Calculated properties

We ran PBE on Ag4SeTe in Pc (remark: doubtful: the gap is so narrow that the bands may be crossed or inverted) and found that its calculated Eg is 0.08 eV.
When K2As2SnS6 in P-3 is calculated with rev-vdW-DF2, the mean atomic volume is 26.0 Å^3/atom. In the lab, K2As2SnS6 (P-3) shows a volume of 25.59 Å³/atom (293 K, diffraction).
We ran PET-OMat-S (machine-learned potential) on In2B2P3Sb in Amm2 (remark: doubtful: it relaxed to a cell whose proportions differ from the given one's by over 8%) and found that its bulk modulus B0 is 74 GPa.
When CoNi3O4 in P2/m (uniaxial [100] strain of -0.75%) is calculated with PBEsol, the calculated Eg is 0.00 eV.
We ran PBE on wurtzite cadmium selenide in P6_3mc (+1.5% biaxial (0001) strain at constant perpendicular cell length) (remark: without LO-TO splitting) and found that its highest-frequency Γ mode without LO–TO splitting is 166 cm⁻¹.
When Sc2Hf3C4O in R3m is calculated with PBEsol, the crystal density is 9.401 g/cm3, the nearest-neighbor distance averaged over all atoms is 2.242 Å, the a-axis lattice constant is 3.253 Å, the unit-cell parameter c is 39.86 Å and the avg. NN distance at the O site (6 neighbors) is 2.356 Å.
When RbAgO in I4/mmm (ε_biax = -0.5% in the (100) plane) is calculated with WC, the mean atomic volume is 23.8 Å^3/atom. As measured, unstrained RbAgO (I4/mmm) has a volume of 23.74 Å³/atom (diffraction).
When PdNiPt2O6 in Cmmm is calculated with PBE+U, the calculated gap between occupied and unoccupied bands at the sampled k-points (may overestimate the band gap, reported as 0 below 0.1 eV) is 0.75 eV.
We ran PBEsol on SiO2 in I4/mmm (at 12 GPa) and found that its relative change in volume ΔV/V0 is -7.891 %.
We ran PBE on BiRuAl2O6 in R3 and found that its mean atomic volume is 10.8 Å^3/atom.
We ran r²SCAN on Zn2SSe in P4/nmm and found that its calculated Eg is 0.00 eV.
We ran vdW-DF-cx on layered lithium cobalt oxide (uniaxial [0001] strain of +0.5%) and found that its lowest optical-branch frequency at the BZ center (negative for an imaginary mode) is 281.2 cm⁻¹.
When Mn3Co3Sn2 in P-4m2 (ε_biax = -0.8% in the (001) plane) is calculated with WC, the density of states within about 0.2 eV of the Fermi energy is 1.160 states/eV per atom, the spin polarisation in the vicinity of the Fermi level is -45.32 % and the largest local magnetic moment (spin contribution) is 2.917 μB.
When HfTlAlAs2 in P-4m2 is calculated with PBEsol, the density of states within about 0.2 eV of the Fermi energy is 0.683 states/eV per atom.
We ran PBE on Mg2CdZnTe4 in R3m and found that its crystal density is 4.545 g/cm3, its nearest-neighbor distance averaged over all atoms is 2.773 Å, its a-axis lattice constant is 4.559 Å, its unit-cell parameter c is 44.87 Å and its avg. NN distance at the Cd site (4 neighbors) is 2.842 Å.
When ScBiSe2Te in R3m is calculated with PBE+D3(BJ), the elastic constant C13 is 21.72 GPa, the elastic constant C33 is 56.54 GPa, the elastic constant C44 is 24.73 GPa and the isotropic Poisson ratio (VRH) is 0.238.